tetragonal ZnPbTe2 in I4/mcm, tetragonal, under 2 GPa by CHGNet 0.3.0 (machine-learned potential) → cell volume per atom 28.3 Å3/atom
monoclinic PdPtGe2 in P2_1/m, monoclinic by PBEsol → cell volume per atom 16.0 Å3/atom
hexagonal MoVN2 in P-6m2, hexagonal, (0001) biaxial strain, ε = +2% by PBE → cell volume per atom 9.7 Å3/atom
trigonal CuAgCl2 in P3m1, trigonal, (0001) biaxial strain, ε = +3.6% by AM05 → cell volume per atom 23.2 Å3/atom
MgZn7O8 in C2/m, -0.5% biaxial strain in the (001) plane by PBEsol → cell volume per atom 9.7 Å3/atom
hexagonal Ga2ZnGeO6 in P-6m2, hexagonal by PBEsol → cell volume per atom 10.8 Å3/atom
kappa-Co3AlC in Pm-3m, cubic by MACE-MPA-0 (machine-learned potential) → cell volume per atom 10.3 Å3/atom
HfW3Mo2N6 in P-3m1, +1% biaxial strain in the (0001) plane by MACE-MPA-0 (machine-learned potential) → cell volume per atom 10.5 Å3/atom
trigonal MoW2S6 in P3m1, trigonal, (0001) biaxial strain, ε = +3% by r2SCAN+D3(BJ) → cell volume per atom 18.7 Å3/atom
orthorhombic Pb4SSeTe2 in Pmm2, orthorhombic, (010) biaxial strain, ε = +0.8% by GFN1-xTB (tight binding) → cell volume per atom 27.7 Å3/atom
In in Fm-3m by PBE → cell volume per atom 27.6 Å3/atom [experiment: In (I4/mmm): volume = 25.49 Å³/atom (diffraction)]
orthorhombic SnSi3O8 in Immm, orthorhombic, (010) biaxial strain, ε = +3% by r2SCAN+D3(BJ)-ATM → cell volume per atom 9.2 Å3/atom
gamma-Si3N4 in Fd-3m, at 8 GPa by PBE → cell volume per atom 8.3 Å3/atom [experiment: Si3N4 (P63/m) at ambient pressure: volume = 10.39 Å³/atom (200 K, diffraction)]
orthorhombic Ta2O5 in Pmm2, orthorhombic, -1.5% [100] uniaxial strain by PBE → cell volume per atom 12.6 Å3/atom [experiment: unstrained Ta2O5 (Pmmm): volume = 12.73 Å³/atom (diffraction)]
trigonal ZnGeN2 in P3m1, trigonal by PET-OMAD-S+D3(BJ) (machine-learned potential) → cell volume per atom 11.3 Å3/atom [experiment: ZnGeN2 (Pna21): volume = 11.40 Å³/atom (diffraction)]
rhombohedral Zn4CdS5 in R3m, rhombohedral, (10-10) biaxial strain, ε = -1.2% by PBEsol → cell volume per atom 20.0 Å3/atom
tetragonal MnMgS2 in P-4m2, tetragonal by AM05+U → cell volume per atom 22.6 Å3/atom
orthorhombic ZnCd2S2Se in Imm2, orthorhombic by Stillinger-Weber (force field) → cell volume per atom 24.1 Å3/atom
orthorhombic Cu4AuPd3 in Pmm2, orthorhombic, -2% [001] uniaxial strain by EAM (force field) → cell volume per atom 13.7 Å3/atom
monoclinic GaScSi2O7 in C2, monoclinic, under 5 GPa by PET-OMAD-S (machine-learned potential) → cell volume per atom 10.6 Å3/atom
monoclinic PdPtTe2S2 in Pm, monoclinic by optB88-vdW → cell volume per atom 22.3 Å3/atom
cubic Ni6PtMn in Fm-3m, cubic, +2.25% [001] uniaxial strain by PET-OMat-S (machine-learned potential) → cell volume per atom 11.8 Å3/atom
tetragonal Ti2SrBaO6 in P4/mmm, tetragonal, (001) biaxial strain, ε = -0.75% by rigid-ion Morse (force field) → cell volume per atom 12.4 Å3/atom
rhombohedral GaInO3 in R32, rhombohedral, (0001) biaxial strain, ε = -1.5% by PET-OMat-S (machine-learned potential) → cell volume per atom 11.5 Å3/atom [experiment: unstrained GaInO3 (P63/mmc): volume = 11.42 Å³/atom (diffraction)]